Calculated properties

hexagonal NaPtB (P-6m2) by DFT-PBEsol → E_form -0.14 eV/atom
Nb9S (Amm2) by DFT-r2SCAN → rms Fermi velocity 3.78 10⁵ m/s, plasma frequency anisotropy ωp,max/ωp,min 3.12
trigonal K₂Ta₂WO₉ (P31m) by at 0 K, r2SCAN → maximum clamped Pockels coefficient r^S 41.97 pm/V, max. n³r^S/ε (ε parallel to the field) 4.09 pm/V, clamped (n³r)_max 447.9 pm/V
orthorhombic CsHgScSe₃ (Cmcm) by DFT-r2SCAN → V/N 30.0 A^3/atom
tetragonal CaCl₂F₈ (P4/mcc) by PBE0 → E_form -1.45 eV/atom
orthorhombic bismuth sulfoiodide (Pmmn) by DD-RSH-CAM with spin-orbit coupling → computed bandgap energy 1.54 eV; vs lab value: BiSI (Pnma): band gap = 1.59 eV
CaPb2Br6 (P312) by rev-vdW-DF2 → mass density 4.90 g/cm³
rhombohedral Li₅Nb₅W₃O₂₄ (R3) by DFT-r2SCAN → static relative permittivity 34.2
MgBe2Cl6 (C222) by r2SCAN+rVV10 → E_form -1.82 eV/atom
cubic AlCr₃N₄ (Pm-3m) by DFT-r2SCAN → E_form -0.99 eV/atom
trigonal tin(II) iodide (P-3m1) by r2SCAN+rVV10 → electron density-of-states effective mass 0.42 m_e, lightest principal electron mass 0.26 m_e, m*e along the heaviest axis 1.34 m_e, splitting between the lowest and next conduction bands at the conduction band minimum 0.76 eV, m*_DOS,h 1.03 m_e, effective hole mass mh* along the direction of smallest mass 0.60 m_e
L21 SmAg₂In by PBEsol, harmonic → maximum lattice vibrational frequency at the PBEsol level 151 cm-1, frequency of the strongest phonon instability calculated with PBEsol (imaginary shown as negative, 0 if no mode is unstable) 0 cm-1, lowest Γ-point optical phonon frequency (PBEsol, negative if imaginary) 91 cm-1
Sc2H2S (P63/mmc) by DFT-r2SCAN → E_form -1.32 eV/atom
B2 LuPd by DFT-r2SCAN → spectrally averaged (700–1350 nm) volume-normalised absorption of a small nanosphere in water 4.8 μm² per μm³, spectrally averaged (400–700 nm) volume-normalised absorption of a small nanosphere in water 38.7 μm² per μm³
tetragonal CuGa₂AsS₂ (I-4m2), temperature: 300 by Boltzmann equation in PET-MAD, on a structure that the potential relaxed and DFT didn't → off-diagonal fraction κOD/κL at 300 K (phonon Boltzmann transport, MLFF) 2 %, fraction of the scattering of heat-carrying phonons arising from four-phonon (4ph) processes at 300 K in a Boltzmann transport calculation with a machine learning interatomic potential (MLIP) 16 %, cutoff MFP giving half of the total lattice thermal conductivity at 300 K by the BTE with a machine-learned force field 127.0 nm
orthorhombic rubidium cadmium bromide (Pnma) by r2SCAN+rVV10 → E_form -1.46 eV/atom; vs lab value: formation enthalpy = -727 kJ/mol (by solution calorimetry)
ThIrB4 (I4/mmm) by DFT-r2SCAN → computed bandgap energy 0.00 eV
hexagonal InTaS₂ (P6₃/mmc) by DFT-r2SCAN → smallest principal plasma frequency 3.15 eV, plasma frequency maximized over polarization directions 4.34 eV, rms Fermi velocity 6.01 10⁵ m/s, ρλ product 20.4 10⁻¹⁶ Ω m², ρ0λ along the optimal transport axis 16.5 10⁻¹⁶ Ω m², ρλ along the worst axis 38.6 10⁻¹⁶ Ω m²
rhombohedral Ba₂BiNbO₆ (R-3) by r2SCAN+rVV10 → E_form -2.76 eV/atom
rhombohedral mercurous iodide (R-3m) by HSE06+D3 → computed minimum direct band gap 2.75 eV, mass density 6.95 g/cm³; vs lab value: HgI (tetragonal, I4/mmm): density = 7.7 g/cm³ (298 K)
tetragonal CsNa₂BP₂ (I4/mmm) by r2SCAN+rVV10 → shear modulus G 9.2 GPa, Young's modulus 24.7 GPa
defect chalcopyrite zinc aluminum selenide by DFT-r2SCAN → V/N 24.2 A^3/atom; vs lab value: volume = 23.58 Å³/atom (diffraction)
Ba2CdWO6 (R3) by DFT-HSE06 → net magnetic moment μ 0.00 μB/atom
orthorhombic Cs₃LiAg₂Te₃ (Pmmn) by r2SCAN+rVV10 → lowest optical phonon frequency at Γ 28 cm-1, frequency of the highest optical mode at the Γ point (LO–TO splitting included) 282 cm-1
CsTlSb2O4 (C2) by an optimally tuned hybrid with spin-orbit coupling → computed bandgap energy 3.44 eV
orthorhombic Li₇PbSi₂ (Cmmm) by DFT-PBEsol → mass density 3.33 g/cm³, Fermi-level density of states 0.20 per eV per atom
tetragonal IrAl₂Ge₃ (I4cm), wavelength: 300, thickness: 10 by DFT-PBEsol → lowest plasma energy ħω_p over all polarisations 3.05 eV, reflectance R at λ = 300 nm 61 %, plasmonic quality factor −ε1/ε2 at 300 nm 0.48, L* value 83, red–green coordinate a* 1, CIELAB yellow-blue coordinate b* 0.00
Cs2SnF6 (Fm-3m) by DFT-r2SCAN → net magnetic moment μ 0.00 μB/atom
AlHfF7 (Cmme), temperature: 300 by DFT-r2SCAN → lattice thermal conductivity along the most conductive direction at 300 K (BTE, r2SCAN) 9.60 W/(m·K), isotopically pure average lattice thermal conductivity at 300 K (r2SCAN, BTE) 6.67 W/(m·K), 4-phonon to total scattering rate ratio for heat-carrying modes (phonon BTE, r2SCAN, 300 K) 15 %, κ-weighted median phonon MFP (r2SCAN, BTE, 300 K) 13.0 nm
CsNbMoO6 (Cc) by DFT-r2SCAN → IR intensity of the strongest mode 1672 km/mol per formula unit, volume-normalized sum of all IR mode intensities 118.96 km/mol per Å³, strongest IR peak intensity normalized to the sum of all IR intensities 10 %, maximum phonon frequency ω_max at the Gamma point (no NAC) 946 cm-1
rhombohedral SbAsI₃Br₃ (R3) by r2SCAN+rVV10 → net magnetic moment μ 0.00 μB/atom
monoclinic sodium hexachlorozirconate by DFT-r2SCAN → V/N 25.6 A^3/atom